Simulation summary

intermetallic Ti₂TaRh₃ in P4/mmm, neutral titanium antisite on the rhodium site (Ti_Rh) (next to 4 Rh and 8 Ti), 24-atom cell
functional: r2SCAN
D(E) averaged from about 0.4 eV below to about 0.4 eV above EF: 0.840 states/eV per atom

Cu₃SbS₄ in Pmn2₁, palladium-on-antimony substitution (Pd_Sb), 1 in 4
functional: r2SCAN
lattice constant a: 7.512 angstrom
length of lattice vector b: 6.489 angstrom
c lattice constant: 6.231 angstrom
average nearest-neighbor distance at the 4-coordinate dopant site: 2.332 angstrom
atomic volume change ΔΩ/Ω0: -1.894 %

ZrSn2S6 in P-31m, sheet, 1 layer
functional: r²SCAN+D3(BJ)
harmonic mean of the directional hole effective masses: 0.479 m_e

intermetallic ScV₃Ru₄ in P4/mmm
functional: r2SCAN
cell volume per atom: 14 Å3/atom

Ga₃InSbAs₃ in Pmm2
functional: HSE06
lattice constant a: 4.164 angstrom
length of lattice vector b: 4.166 angstrom
density: 5.423 g/cm³
⟨dNN⟩: 2.524 angstrom
average distance from Ga to its 4 nearest neighbors: 2.534 angstrom

CdZn3Se2Te2 in Pmm2, neutral Cd vacancy, 32-atom cell, from the pure elements
functional: LDA
remark: doubtful: it includes the strain energy of another functional's geometry
formation energy: 2.6 eV

magnesium scandium niobium nitride (MgScNb₂N₄) in P2/m, carbon-on-nitrogen substitution (C_N) (next to 2 Mg, 3 Nb and 1 Sc), 1 in 16
functional: r2SCAN
remark: doubtful: the cells may differ in a second way, such as a distortion that only some of them made, so their differences needn't come from the stated change
energy of substitution: 1.5 eV

VBa₂SeS₃ in P2₁
functional: HSE06
highest spin moment of any atom: 1.028 Bohr magnetons

TiCoSi4 in R-3m
functional: r2SCAN
lattice constant a: 3.624 angstrom
c lattice constant: 22.86 angstrom

palladium boride (Pd₂B) in Pnnm, (010) slab, 5.1 Å film
functional: r²SCAN+SOC
remark: doubtful
D(E) averaged from about 0.2 eV below to about 0.2 eV above EF: 0.457 states/eV per atom

magnesium cadmium zinc telluride (MgCd₄Zn₂Te₇) in Imm2, mercury-on-zinc substitution (Hg_Zn) (site 1 of 2), 1 in 4
functional: HSE06
computed max. energy gap near EF: 1.599 eV
computed energy of the lowest unoccupied state relative to the highest occupied state: 1.599 eV

Sr3MgP in Pm-3m, neutral Sr vacancy, 40-atom cell
functional: r2SCAN
average displacement of first-nearest-neighbor atoms away from the defect site: 0.039 angstrom
maximum host-atom displacement: 0.247 angstrom

tantalum niobium indium carbide (TaNbInC) in P6̄m2, (112̄0) slab, 6.3 Å film
functional: HSE06
D(E) averaged from about 0.2 eV below to about 0.2 eV above EF: 0.395 states/eV per atom

intermetallic TiTa₂Nb₃Ru₆ in I4mm
functional: PBEsol
remark: doubtful: the average over energy may be far from the value at the Fermi level itself, and can even change the other way
D(E) averaged from about 0.4 eV below to about 0.4 eV above EF: 0.806 states/eV per atom

ZrHf₂GeO₈ in I4̄2m, neutral interstitial fluorine (Fᵢ), 24-atom cell
functional: r2SCAN
net magnetic moment of the simulation cell (spin only): 1 Bohr magnetons
highest spin moment of any atom: 0.207 Bohr magnetons

MgCd4Se5, (010) film, about 9 Å thick ({110} on the underlying cubic axes), with S for the outermost Se
functional: PBEsol+D3
CBM depth below vacuum: 4.4 eV

AgBS₂, (100)-oriented film, about 13 Å thick (on the ordered crystal's own axes), with Se for the outermost S
functional: PBEsol
⟨dNN⟩: 1.992 angstrom
thickness between the outermost atoms: 11.85 angstrom
shortest interatomic distance between a substituted site and the remainder of the film: 1.923 angstrom

titanium tungsten carbide (Ti₅W₃C₄) in R3m
functional: r2SCAN
lattice constant a: 3.030 angstrom
c lattice constant: 57.97 angstrom

NiAs-type TiS
functional: PBEsol
D(E) averaged from about 0.4 eV below to about 0.4 eV above EF: 0.558 states/eV per atom

barium vanadium oxide (Ba₂V₂O₅) in P4/mmm, neutral barium monovacancy (v_Ba) (12-fold site), 36-atom cell, from the pure elements
functional: r2SCAN
remark: doubtful: the cells may be in different spin or electronic states, so their differences needn't come from the stated change
formation energy: 2.0 eV

Ti2TaSi6 in C222, neutral Si vacancy (10-fold site), 36-atom cell
functional: HSE06
D(E) averaged from about 0.4 eV below to about 0.4 eV above EF: 0.296 states/eV per atom

palladium antimonide (Pd₃Sb₂) in Ibam, (010) slab, 10.9 Å film
functional: r²SCAN+rVV10
vacuum work function: 4.6 eV

BaCoO3 in R-3m
functional: HSE06
highest spin moment of any atom: 1.509 Bohr magnetons
measured: BaCoO3 (hexagonal, chains of face-sharing CoO6 octahedra, P63/mmc): ordered moment = 0.53 μB (for Co, neutron powder diffraction)

(100)-oriented AlGaBAs₃ surface in Imm2, 7.5 Å film
functional: r²SCAN+D3(BJ)
IP: 4.9 eV